Calculated properties

SevenNet-0 (machine-learned potential) run on HfPbCSn (space group P3m1, No. 156) finished: atomic volume = 22.5 A^3/atom
HSE06+D3(BJ) run on RbAgS (space group P4/nmm, No. 129), lattice fixed to that of RbNaS finished: calculated Eg = 1.69 eV
r²SCAN run on BC8 Ge (remark: doubtful: it includes the strain energy of another functional's geometry) finished: energy difference ΔE with respect to the Cmcm phase = 60.97 meV atom⁻¹
PBEsol run on ZnBi (space group Pbca, No. 61), (001) in-plane biaxial strain of +0.8% finished: atomic volume = 26.5 A^3/atom; vs measured: unstrained ZnBi (P63mc): volume = 33.44 Å³/atom (diffraction)
PW91 run on LiRh₂Si₂ (space group P4/mbm, No. 127) finished: density of states within about 0.2 eV of the Fermi energy = 0.239 states/eV per atom
PBE+U run on GdNi₉Pb₂ (space group P4/mbm, No. 127) finished: atomic volume = 14.2 A^3/atom
PET-OMat-S (machine-learned potential) run on AgIn (space group Fd3̄m, No. 227) finished: atomic volume = 21.7 A^3/atom
PBEsol run on ordered Sn₀.₅Si₀.₅O₂ (space group F4̄3m, No. 216) finished: atomic volume = 22.5 A^3/atom
PBEsol run on A15 Ti3Hg (space group Pm-3n) finished: ΔHf = -0.19 eV atom⁻¹
PBEsol run on Fe₂Pt₃Ni₃ (space group P4mm, No. 99), (001) in-plane biaxial strain of +1.5% finished: a-axis lattice constant = 3.802 Å, c-axis lattice parameter = 7.031 Å, theoretical density = 14.27 g/cm3, average nearest-neighbor distance ⟨dNN⟩ = 2.516 Å, shortest center-to-vertex distance in the Pt coordination polyhedron = 2.544 Å, longest center-to-vertex distance in the Pt coordination polyhedron = 2.749 Å
rev-vdW-DF2 run on Ge4SSe2Te (space group Pm), +4.5% uniaxial strain along [010] finished: atomic volume = 24.4 A^3/atom
r²SCAN run on MoSeTe (space group Pmmn, No. 59) (remark: doubtful: it includes the strain energy of another functional's geometry) finished: energy relative to the ordered Pm structure = -10.67 meV atom⁻¹